First-principles data

Q: What does MACE-MPA-0 (machine-learned potential) give for Cu2S2Se2SiZn (Fmm2)?
A: The Hill-averaged shear modulus GH is 26.47 GPa, the isotropic Young's modulus in the Voigt–Reuss–Hill (VRH) scheme is 70.33 GPa, the Poisson's ratio (Hill) is 0.328, the longitudinal sound velocity vl (polycrystalline) is 4.764 km s⁻¹, the polycrystalline shear wave velocity is 2.408 km s⁻¹ and the Debye temperature ΘD from the average sound velocity is 295.5 K.

Q: What does LC-ωPBE give for InGaZnO4 (R3m) (-3% uniaxial strain along [11-20])?
A: The theoretical smallest direct gap is 8.421 eV, the strain-induced change in total energy is 6.395 meV/atom and the σ (uniaxial, tension positive) is -6.016 GPa.
Experimentally, unstrained InGaZnO4 (R-3m) has a band gap of 3.27 eV (powder, optical gap).

Task: estimate the r2SCAN meta-GGA result for BeCdGeO3S (P1).
Answer: static dielectric constant κ 9.6

Q: What does PET-OMat-S (machine-learned potential) give for IrPt3Rh4 (R-3m) (at 3 GPa)?
A: The atomic volume is 14.5 Å^3/atom.

Task: estimate the r²SCAN-L result for Ge2PdRu (P4/mmm).
Answer: atomic volume 14.9 Å^3/atom

Q: What does r2SCAN meta-GGA give for stannite CdCu2GeSe4 (I-42m)?
A: The atomic volume is 23.1 Å^3/atom.

Q: What does HSE06 hybrid DFT give for CGe3Si2Sn2 (Cm)?
A: The formation energy from the elements is 0.28 eV atom⁻¹.

Task: estimate the GGA-PBEsol result for Al2BeSeTe3 (P1) (-3% uniaxial strain along [100]) (remark: without LO-TO splitting).
Answer: highest Γ-point phonon frequency 479 1/cm